We ran N12-SX on WN2 (space group P-6m2) and found that its calculated smallest direct gap is 2.144 eV.

When tetragonal AgCuIn2S4 (space group I-4) is calculated with r²SCAN+rVV10+SOC, the formation energy is -0.64 eV per atom.

We ran LDA on Cs2K2OI2 (space group I4/mmm) and found that its volume is 36.5 Å³ per atom.

We ran G0W0+BSE on rhombohedral rubidium iodate (RbIO3) (space group R3m) and found that its binding energy of the lowest direct exciton is 0.594 eV, its energy of the lowest bright exciton is 4.060 eV and its refractive index at 589 nm with excitons is 1.933.

We ran r2SCAN on tetragonal Hf2RhNi (space group P4/mmm) and found that its volume is 16.5 Å³ per atom.

We ran HSE12 on orthorhombic Y2Mn2IrRuGe4 (space group C222) and found that its volume is 17.7 Å³ per atom.

When cubic BaSr3O4 (space group Pm-3m) ((001)-plane biaxial strain: +2%, cell clamped out of plane) is calculated with optB88-vdW, the lowest optical phonon at the zone centre (negative if imaginary) is 81.09 cm⁻¹.

When GeSiO4 (space group Cmmm) (+1.6% biaxial strain in the (010) plane) is calculated with MACE-MPA-0 (machine-learned potential), the energy relative to the unstrained cell is 9.958 meV/atom and the mean in-plane stress, positive in tension is 10.85 GPa.

We ran HSE06+BSE on trigonal Ba2SF2 (space group P-3m1) and found that its binding energy of the lowest direct exciton is 0.853 eV, its energy of the lowest bright exciton is 3.718 eV and its refractive index at 589 nm with excitons is 1.995.

When BaCdO2 (space group Pnma) is calculated with SCAN+rVV10, the formation energy is -2.14 eV per atom.

We ran HSE06 on scheelite-type calcium molybdenum oxide ((110)-plane biaxial strain: +1%, cell clamped out of plane) (remark: without LO-TO splitting) and found that its highest zone-center phonon frequency is 923 cm⁻¹. In the lab, unstrained CaMoO4 (I41/a) shows a highest zone-centre phonon of 877 cm⁻¹ (Raman spectroscopy).

We ran PBEsol on monoclinic BeZn3TeS3 (space group Cm) and found that its longitudinal speed of sound in a polycrystal is 5.179 km/s, its transverse speed of sound in a polycrystal is 2.830 km/s and its elastic Debye temperature is 347.9 K.